First-principles data

Compound; Space group; Case; Theory; Volume [Å³ per atom]; measured
ScUTe3; #63; -; PBE; 29.9; -
Na2MgIn2S5; #160; -; r2SCAN; 20.6; -
K4PdSe4S; Pmm2; -; r²SCAN+rVV10; 27.1; -
LiRuZn2; #225; -; r2SCAN; 13.2; -
MnCoB; #51; -; r2SCAN; 9.3; -
SrRh2Ge2; #129; -; r2SCAN; 18.7; -
MnHfF6; #63; -; r²SCAN+U; 19.0; -
NbSeF; #186; -; r2SCAN; 18.0; -
Ca4FeO5; C2/m; -; r²SCAN+U+rVV10; 12.9; -
CsMgBi; #129; -; r2SCAN; 38.7; -
Li2PtP; P63/mmc; -; r2SCAN; 14.8; -
Ag2BaSiSe4; #121; -; r²SCAN+rVV10; 25.7; -
YFeO3; #161; -; r2SCAN; 11.6; YFeO3 (Pnma): volume = 11.19 Å³/atom (diffraction)
ZrTaCH; #164; -; PBE; 11.9; -
SrAu2; P6/mmm; -; PBE; 26.2; SrAu2 (Imma): volume = 24.15 Å³/atom (diffraction)
LiHgSBr; #51; -; PBE; 27.2; -
CaMn3Al4O12; #204; -; r²SCAN+U; 9.2; -
Rb2SmScTe4; R-3m; -; r²SCAN+rVV10; 36.1; -
Ta9W5Rh2; #139; -; PBE; 17.0; -
Ni4GaAs; #31; -; r2SCAN; 11.6; -
NpPtBi; #216; -; r2SCAN; 26.3; -
Ca5As2Te; #140; -; PBE; 28.8; -
UCoGa; #189; -; r2SCAN; 16.6; -
CsAgCu2Se2; #12; without spin polarization; PBE; 32.6; -